FeNiB₂ (space group Amm2), (010) facet, d_slab = 4.3 Å | DFT-PBEsol | E_vac − EF 4.83 eV
IrPtGe₂ (space group Pmn2₁), (100) facet, d_slab = 7.4 Å | PBEsol+SOC | E_vac − EF 4.72 eV
NiPt (space group R-3m), (11-20) surface, 6.8 Å film | DFT-PBE | E_vac − EF 4.80 eV
CuAsN₂ (space group I4̄2d), (110) facet, d_slab = 9.6 Å | SCAN | E_vac − EF 5.32 eV
LaFeSi (space group P4/nmm), (100) surface, 8.1 Å film | vdW-DF-C09 | E_vac − EF 2.98 eV; vs lab value: LaFeSi (P4/nmm): work function = 3.2 eV (powder)
Mo3CrN4 (space group P-6m2), (11-20) surface, 4.2 Å film | DFT-PBEsol (remark: doubtful) | E_vac − EF 4.15 eV
NiAs-type platinum monobismuthide, (112̄0) facet, d_slab = 4.3 Å | DFT-PBE | E_vac − EF 3.42 eV
ordered Zr₀.₅Ti₀.₅N (space group Pmmn), (010) facet, d_slab = 4.4 Å | DFT-r2SCAN | E_vac − EF 2.56 eV
Cu3Al (space group P21/m), (010) surface, 5.4 Å film | DFT-r2SCAN | E_vac − EF 4.22 eV
ZrTiSi2 (space group P21/m), (010) surface, 7.4 Å film | DFT-PBEsol | E_vac − EF 3.76 eV
TiSe2, Bi substituting for Ti in a sheet, 25% Bi | DFT-PBE | E_vac − EF 5.55 eV
Ta₂PdSe₆ (space group C2/m), ultrathin sheet, layer count 1 | DFT-PBE | E_vac − EF 5.10 eV
Na3Bi (space group Fm-3m), (110) surface, 10.7 Å film | MS2 | E_vac − EF 3.28 eV
VWN₂ (space group Imm2), (100) facet, d_slab = 7.1 Å | DFT-r2SCAN | E_vac − EF 4.64 eV
tungsten disulfide, As_S center in a sheet, 1 out of 24 | DFT (LDA) (remark: doubtful) | E_vac − EF 6.09 eV
theta-Al₂Cu, (101) facet, d_slab = 3.8 Å | WC | E_vac − EF 4.53 eV
Cu2HfP2 (space group P-3m1), (0001) surface, 12.2 Å film | DFT-PBEsol | E_vac − EF 4.56 eV
TaSiC₂ (space group P3m1), (112̄0) facet, d_slab = 9.7 Å | DFT-PBE | E_vac − EF 3.98 eV
GaAlAsBi (space group R3m), (112̄0) facet, d_slab = 6.5 Å | PBE+D3(BJ) | E_vac − EF 4.56 eV
Ta2Si (space group I4/mcm), (100) surface, 9.2 Å film | DFT-PBE | E_vac − EF 3.78 eV
HfMoP (space group P6̄2m), (101̄0) facet, d_slab = 6.0 Å | DFT-PBEsol | E_vac − EF 3.74 eV
Ge₂PbC₃, In_Ge center (4-fold site) in a sheet, biaxial strain ε∥ = +1.2%, In doping level 25% | MS2 (remark: doubtful) | E_vac − EF 4.01 eV
MoNiSi (space group F4̄3m), (110) facet, d_slab = 9.9 Å | DFT-r2SCAN | E_vac − EF 4.93 eV
hexagonal graphite (carbon), ultrathin sheet, 3-layer slab | DFT-HSE06 | E_vac − EF 4.32 eV; vs lab value: C (P63/mmc): work function = 4.8 eV (film, 7 layers, Kelvin probe force microscopy in ultra-high vacuum)
VAlBi (space group P3112), (0001) surface, 7.2 Å film | DFT-PBE | E_vac − EF 4.06 eV
ThBi2 (space group P4/nmm), (100) surface, 6.8 Å film | DFT-r2SCAN | E_vac − EF 3.97 eV
HfSiS (space group P4/nmm), (100) facet, d_slab = 3.5 Å | WC | E_vac − EF 4.51 eV
InLiO, (110) thin film, about 9 Å thick, orientation given in the ordered crystal's axes, with gold in place of the outermost indium | DFT-PBE | E_vac − EF 4.55 eV
platinum silicide, (010) thin film, thickness t ≈ 7 Å | DFT-PBE | E_vac − EF 4.87 eV
PtPdSi2 (space group Pmn21), (100) surface, 5.3 Å film | DFT-PBE | E_vac − EF 4.69 eV
MnCoSeTe (space group P3m1), (11-20) surface, 8.0 Å film | DFT (LDA) (remark: doubtful) | E_vac − EF 4.82 eV
hcp potassium (space group P6₃/mmc), (0001) facet, d_slab = 11.7 Å | DFT-PBE | E_vac − EF 2.46 eV; vs lab value: K (A2 (bcc), Im-3m): work function = 2.25 eV (photoelectric)